Calculations on AgCuAl2O4 in P-6m2, hexagonal (-0.5% biaxial strain in the (0001) plane) with r2SCAN meta-GGA yield an average volume per atom of 10.4 Å^3/atom.
With DFT (PBEsol), we obtain for ZrNi2P2 in P-3m1, trigonal a calculated band-gap energy of 0.00 eV.
Calculations on K2CsOI in P4/mmm with rSCAN (remark: doubtful: it includes the strain energy of another functional's geometry) yield an E_f of -1.40 eV per atom.
With PET-OMAD-S (machine-learned potential), we obtain for TaZnRhAl in F-43m, cubic a lowest zone-center optical phonon frequency (negative if imaginary) of 104.6 1/cm.
With PET-OMAD-S (machine-learned potential), we obtain for V2Co3 in Immm (at 12 GPa) an average volume per atom of 10.5 Å^3/atom.
Calculations on In3Al2P4Sb in R3m, rhombohedral with PET-OMat-S (machine-learned potential) yield an average volume per atom of 25.7 Å^3/atom.
Calculations on ZnTe in P6_422, hexagonal (+1.5% uniaxial strain along [0001]) with r2SCAN meta-GGA yield an average volume per atom of 26.1 Å^3/atom. When unstrained ZnTe (F-43m) is measured, the volume is 28.22 Å³/atom (diffraction).
With DFT (PBEsol), we obtain for CaZn4Se4Te in Imm2, orthorhombic a calculated band-gap energy of 1.00 eV.